[PBE] Li2MgSnGe2 [R3m]: formation energy = -0.24 eV per atom
[PET-OMat-S (machine-learned potential)] In3Ga2N3As2 [Imm2]: bulk modulus = 88 GPa
[PET-OMat-S (machine-learned potential)] ordered In0.5Al0.5N [I-42d]: energy relative to the R3m structure = -93.79 meV/atom
[PBE] GaSb (gallium antimonide): shear modulus (Hill average) = 29.14 GPa, Young's modulus (Hill average) = 71.63 GPa, elastic constant C11 = 71.46 GPa, elastic constant C12 = 30.37 GPa, elastic constant C44 = 36.83 GPa, Poisson's ratio (Hill average) = 0.229 [measured: shear modulus = 34 GPa (polycrystal, 298 K), Young's modulus = 88 GPa (zincblende, isotropic polycrystal average), C11 = 88.5 GPa (cubic, 298 K), C12 = 41.43 GPa (zinc blende), C44 = 43.16 GPa (single crystal, 298 K), Poisson's ratio = 0.3 (sphalerite)]
[rev-vdW-DF2] graphite (C) [P63/mmc], +2% biaxial strain in the (0001) plane: strain normal to the (0001) plane = 0.384 %
[PBE] Au2Ag4Cl5Br [P3m1]: lattice constant a = 4.385 Å, lattice constant c = 20.21 Å, density = 5.341 g/cm³, mean distance to the nearest neighbour = 2.591 Å
[r²SCAN+D3(BJ)] Mo3ReS6Se2 [P3m1], sheared by +3% between the [1-100] and [11-20] axes: density of states within about 0.4 eV of the Fermi level = 0.236 states/eV per atom, energy relative to the unstrained cell = 3.794 meV/atom, shear stress = 2.213 GPa
[PET-OMat-S (machine-learned potential)] BaTiAu4Al4 [P4mm]: elastic constant C44 = 1.06 GPa, Poisson's ratio (Hill average) = 0.455
[PBE] Cs2CuInI6 [Fm-3m], at 2 GPa (remark: without LO-TO splitting): highest zone-center phonon frequency = 131 cm⁻¹
[MEAM (force field)] Fe3Co2Ni [P2/m], ε_biax = +2% in the (100) plane: energy relative to the unstrained cell = 9.976 meV/atom, mean in-plane stress, positive in tension = 6.590 GPa
[PBEsol] ordered Ga0.75Al0.25Sb [Pmm2], under uniaxial strain of +1.5% in the [010] direction, other dimensions fixed: mean distance to the nearest neighbour = 2.660 Å, shortest distance from Sb to its first shell of neighbours = 2.656 Å, longest distance from Sb to its first shell of neighbours = 2.687 Å
[LAK] Cu2TlTe2 [I4/mmm], +1% biaxial strain in the (001) plane: volume = 27.6 Å³ per atom
[PBE] WO3 [Pm-3m]: volume = 14.0 Å³ per atom [measured: WO3 (P21/c): volume = 13.24 Å³/atom (diffraction)]
[LAK] MgZnFe2F10 [C2] (remark: not the ground state): net magnetic moment = 0.71 μB per atom
[MEAM (force field)] Co7Cu3 [Amm2], uniaxially strained by -1% along [010]: volume = 11.4 Å³ per atom
[PBEsol] B2 thorium monoantimonide: volume = 27.7 Å³ per atom [measured: ThSb (Fm-3m): volume = 31.52 Å³/atom (diffraction)]
[r2SCAN] In5Al2P5Sb2 [R3m]: formation energy = -0.34 eV per atom
[PBEsol] Mg2SnGeO6 [R3]: mean electron effective mass = 0.32 electron masses
[PBEsol] Ba2SrTi3O9 [Pm]: mean electron effective mass = 0.64 electron masses
[MACE-MPA-0 (machine-learned potential)] Ca2AuInO4 [P4/mmm]: volume = 14.5 Å³ per atom
[PET-OMAD-S (machine-learned potential)] MgAl4GeN6 [Cm]: formation energy = -1.20 eV per atom
[PBE] LiBGeO4 [I-4], +4.5% shear strain between [110] and [001]: energy relative to the unstrained cell = 4.855 meV/atom, shear stress = 3.332 GPa
[PBEsol] PbSnSTe [R3m]: volume = 28.2 Å³ per atom
[PET-OMat-S (machine-learned potential)] LuAu2B2C [I4/mmm] (remark: without LO-TO splitting): highest zone-center phonon frequency = 1460 cm⁻¹
[PBE] SnGe3SeTe3 [Cm], ε_biax = -1% in the (001) plane: volume = 27.8 Å³ per atom
[PBEsol] KCuVN2 [P-4m2], ε_biax = -1.5% in the (001) plane: volume = 14.6 Å³ per atom
[PET-OMat-S (machine-learned potential)] IrPdNi2Si4 [Pm]: formation energy = -0.55 eV per atom
[PBEsol] SrMg2Pb [P4/mmm]: density of states within about 0.2 eV of the Fermi level = 0.512 states/eV per atom, mean Fermi velocity = 6.414 10⁵ m/s
[PBEsol] V [Im-3m], at 6 GPa: lattice constant a = 2.931 Å, density = 6.721 g/cm³, mean distance to the nearest neighbour = 2.538 Å, shortest distance from V to its first shell of neighbours = 2.538 Å, longest distance from V to its first shell of neighbours = 2.538 Å, change in volume = -2.821 % [measured: V (bcc, Im-3m) at ambient pressure: a = 3.039 Å (298 K), density = 6.1 g/cm³]
[revTPSS] CdCu3O4 [Pm]: volume = 12.1 Å³ per atom
[MACE-MPA-0 (machine-learned potential)] ordered Sc0.5In0.5N [Pmm2], ε_biax = +0.75% in the (001) plane: energy relative to the unstrained cell = 1.623 meV/atom, mean in-plane stress, positive in tension = 2.801 GPa
[LDA] 2H-Si0.5Ge0.5: energy relative to the I-4m2 structure = -266.0 meV/atom